Volume, by material and method

C24H28N2O4 (C2/c). Calculations give 8.703 Å³/atom with PET-OMAD-S+D3(BJ) (machine-learned potential), 8.976 Å³/atom with r²SCAN+D3(BJ), 8.917 Å³/atom with r²SCAN+rVV10 and 8.964 Å³/atom with rVV10. In the lab it is 9.47 Å³/atom (173 K, diffraction).

Cu2Ge(PO4)2(OH)2·4H2O (P21/c). Calculations give 9.18 Å³/atom with r²SCAN+U and 9.2 Å³/atom with r2SCAN. Measurements give 9.24 Å³/atom (291 K, diffraction).

PbO (P4/nmm). Calculations give 22.13 Å³/atom with PBE0, 20.78 Å³/atom with rVV10, 23.1 Å³/atom with PBE, 19.94 Å³/atom with revPBE+D3, 20.23 Å³/atom with PBEsol, 18.8 Å³/atom with LDA, 21.2 Å³/atom with r2SCAN and 22.29 Å³/atom with HSE06. In the lab it is 19.68 Å³/atom (77 K, diffraction).

baddeleyite-type NbON. Calculations give 10.79 Å³/atom with PBE, 10.65 Å³/atom with r²SCAN+rVV10, 10.63 Å³/atom with r²SCAN+D3(BJ), 10.22 Å³/atom with LDA, 10.72 Å³/atom with r2SCAN, 10.63 Å³/atom with OFR2, 10.58 Å³/atom with PET-OMAD-S (machine-learned potential) and 10.56 Å³/atom with HSE06. In the lab it is 10.65 Å³/atom (diffraction).

tetragonal leucite (KAlSi2O6). Calculations give 14.41 Å³/atom with r²SCAN+rVV10. Measurements give 14.43 Å³/atom (diffraction).

C2H5O3Re (P21/c). Calculations give 10.96 Å³/atom with PET-OMat-S+D3(BJ) (machine-learned potential), 11.27 Å³/atom with HSE06+D3, 10.44 Å³/atom with r²SCAN+rVV10, 10.71 Å³/atom with rVV10 and 10.61 Å³/atom with r²SCAN+D3(BJ). Measurements give 11.16 Å³/atom (150 K, diffraction).

K2Na(NH2)3 (P42/m). Calculations give 12.54 Å³/atom with r2SCAN. In the lab it is 12.64 Å³/atom (diffraction).

Gd2GeB2O8 (Pbcn). Calculations give 10.73 Å³/atom with r2SCAN. Measurements give 10.67 Å³/atom (293 K, diffraction).

C4H10Cl4MoO2 (Cc). Calculations give 12.34 Å³/atom with r²SCAN+rVV10. Experiment gives 12.71 Å³/atom (100 K, diffraction).

C28H8F10S4 (P-1). Calculations give 11.38 Å³/atom with r²SCAN+rVV10. In the lab it is 11.87 Å³/atom (153 K, diffraction).

BiI3-type AsI3. Calculations give 39.66 Å³/atom with r²SCAN+D4 and 42.7 Å³/atom with r2SCAN. In the lab it is 40.19 Å³/atom (diffraction) and 40.19 Å³/atom (diffraction).

NbRh3 (Pm-3m). Calculations give 14.93 Å³/atom with CHGNet 0.3.0 (machine-learned potential), 14.98 Å³/atom with RPBE, 14.82 Å³/atom with PW91, 14.45 Å³/atom with r2SCAN, 14.93 Å³/atom with BEEF-vdW, 14.23 Å³/atom with PBE0, 14.21 Å³/atom with PBEsol and 14.21 Å³/atom with HSE06. In the lab it is 14.43 Å³/atom (diffraction) and 14.34 Å³/atom (diffraction).